Computed values

Formula  Space group  Case  Method  Remark  Result  measured
Mg$_{4}$Sn$_{3}$SiN$_{8}$  #156  -  GGA-PBE  -  calculated VBM–CBM gap 0.00 eV  -
ordered Al$_{0.5}$Ga$_{0.5}$As  #123  -  PBE+D3(BJ)  -  DOS near E$_{F}$ (about ±0.4 eV) 0.482 states/eV per atom  -
TiMo intermetallic  #65  -  LDA (VWN)  -  DOS near E$_{F}$ (about ±0.2 eV) 1.214 states/eV per atom; average v$_{F}$ 4.423 10⁵ m/s  -
Ge$_{3}$STe$_{2}$  #8  (0 1 0) surface, 6.1 Å film  HSE06  -  E$_{vac}$ − E$_{CBM}$ 4.13 eV  -
rucklidgeite (PbBi$_{2}$Te$_{4}$)  -  2D sheet, 2 layers  rev-vdW-DF2  -  calculated VBM–CBM gap 0.60 eV  PbBi2Te4 (R-3m): band gap = 0.23 eV (an indirect gap, at 17 K, by angle-resolved photoemission, on a single crystal)
ordered W$_{0.5}$Mo$_{0.5}$O$_{3}$  #129  -  GGA-PBEsol  -  unit-cell edge length a 5.287 angstrom; c-axis length 7.977 angstrom  -
W  Im-3m  (111) surface, 21.1 Å film  spline MEAM (force field)  -  surface energy per unit area 3.82 J/m2  W (Im-3m): mean surface energy = 2.9 J/m² (crystal-vapor)
Pb$_{4}$SnSe$_{4}$Te  #160  (11-20) surface, 8.7 Å film  GGA-PBE  -  E$_{vac}$ − E$_{CBM}$ 3.72 eV  -
In$_{3}$Sb$_{3}$SeTe$_{8}$  #8  -  MS2  doubtful: it includes the strain energy of another functional's geometry  formation energy per atom -0.21 eV/atom  -
BiSbTe$_{2}$  #156  V$_{\mathrm{Bi}}^{0}$ (site 2 of 3), 36-atom cell, from the pure elements  r2SCAN+D3(BJ)  doubtful: it includes the strain energy of another functional's geometry  E$_{f}$ 1.59 eV  -
Ti$_{4}$Ta$_{2}$NbMoC$_{8}$  #6  -  r²SCAN  -  DOS near E$_{F}$ (about ±0.4 eV) 0.305 states/eV per atom; energy relative to the composition-weighted average of Ti$_{2}$TaNbC$_{4}$ and Ti$_{2}$TaMoC$_{4}$ in their R3m forms -0.972 meV atom⁻¹  -
Bi$_{4}$AsTe$_{4}$Cl  #12  -  PBE+D3(BJ)  -  cell volume per atom 31.3 Å3/atom  -
magnesium cadmium zinc oxide (MgCdZn$_{6}$O$_{8}$)  #8  -  GGA-PBE  doubtful: it includes the strain energy of another functional's geometry  energy relative to the composition-weighted average of MgZn$_{3}$O$_{4}$ and CdZn$_{3}$O$_{4}$ in their Pm forms 2.875 meV atom⁻¹  -
ordered Ga$_{0.5}$Al$_{0.5}$Sb  #6  Si$_{\mathrm{Ga}}$ (site 2 of 3), 1 in 6  SevenNet-0 (machine-learned potential)  -  substitution energy E$_{sub}$ 0.78 eV  -
NbW2CN2  Cm  -  GGA-PBEsol  -  unit-cell edge length a 7.569 angstrom; b 2.898 angstrom; c-axis length 5.780 angstrom; β (conventional cell) 102.2 deg  -
InGa2Sb3  I-4m2  -  PET-MAD-S 1.6 (machine-learned potential)  -  lowest Γ-point phonon frequency excluding acoustic modes (imaginary reported as negative) 48.34 cm-1  -
ordered CdSe$_{0.4}$Te$_{0.6}$  #119  (1 0 0) surface, 9.0 Å film  PBEsol+D3  doubtful: it includes the strain energy of another functional's geometry  surface energy per unit area 0.44 J/m2  -
gallium aluminum arsenide (Ga$_{4}$Al$_{3}$As$_{7}$)  #8  Be$_{\mathrm{Al}}$ (site 2 of 3), 1 in 6  GGA-PBE  -  unit-cell edge length a 17.64 angstrom; b 4.047 angstrom; c-axis length 9.873 angstrom; mean distance between the dopant and its 4 nearest neighbours 2.302 angstrom; volume change per atom -2.051 %  -
r-BN  -  2D sheet, 3 layers  GGA-PBE  doubtful  E$_{vac}$ − E$_{CBM}$ 1.37 eV  BN (cubic, F-43m): electron affinity = -0.3 eV
Cs$_{3}$Rb$_{3}$O$_{2}$Br$_{2}$  #69  -  GGA-PBE  -  formation energy per atom -1.30 eV/atom  -
AlInGa6Sb6As2  Imm2, No. 44  -  r2SCAN+rVV10  -  cell volume per atom 27.8 Å3/atom  -
Ga$_{2}$AlAsSb$_{2}$  #4  In$_{\mathrm{Ga}}$ (next to 4 Sb), 1 in 8  rSCAN  -  calculated energy gap between occupied and unoccupied states 0.151 eV  -
manganese selenide (MnSe)  #12  Se$_{\mathrm{Mn}}^{0}$, under +2% of biaxial strain in the (11-20) plane, 36-atom cell  HSE06  -  maximum local spin moment 4.412 μ_B  -
Te$_{2}$Se  #5  -  GGA-PBEsol  -  calculated energy gap between occupied and unoccupied states 0.117 eV  -
rutile VO2  P42/mnm  (100) surface, 11.5 Å film  GGA-PBE  -  DOS near E$_{F}$ (about ±0.2 eV) 0.459 states/eV per atom; spin polarisation near the Fermi level 96.47 %; maximum local spin moment 1.301 μ_B  -
Ga$_{2}$AlAs$_{2}$Sb  #31  (1 0 0) surface, 6.2 Å film  GGA-PBEsol  -  E$_{vac}$ − E$_{CBM}$ 4.92 eV  -
ordered Si$_{0.5}$Ge$_{0.5}$  #15  V$_{\mathrm{Ge}}^{0}$, 32-atom cell, Ge-rich  GGA-PBEsol  -  E$_{f}$ 1.45 eV  -
tantalum molybdenum selenide (TaMoSe$_{4}$)  #8  -  LDA  doubtful: it includes the strain energy of another functional's geometry  formation energy per atom -0.78 eV/atom  -
magnesium mercury zinc oxide (MgHg$_{2}$Zn$_{3}$O$_{6}$)  #5  (1 0 0) surface, 5.1 Å film  GGA-PBEsol  -  average nearest-neighbor distance ⟨d$_{NN}$⟩ 1.907 angstrom; slab thickness between the outermost nuclei 3.586 angstrom; minimum atomic pair distance r$_{min}$ 1.867 angstrom  -
hcp Sc  P63/mmc  -  GGA-PBE  -  DOS near E$_{F}$ (about ±0.2 eV) 1.936 states/eV per atom; average v$_{F}$ 2.362 10⁵ m/s  -
ScSb$_{3}$Se$_{2}$Te$_{4}$  -  Se$_{\mathrm{Sb}}^{0}$ (site 1 of 3) in a sheet, 20-atom cell, from the pure elements  PET-OMat-S (machine-learned potential)  -  E$_{f}$ 0.73 eV  -
GeSb$_{2}$Te$_{4}$  #160  2D sheet, 1 layer  revTPSS  doubtful  valence band maximum below the vacuum level 5.10 eV  -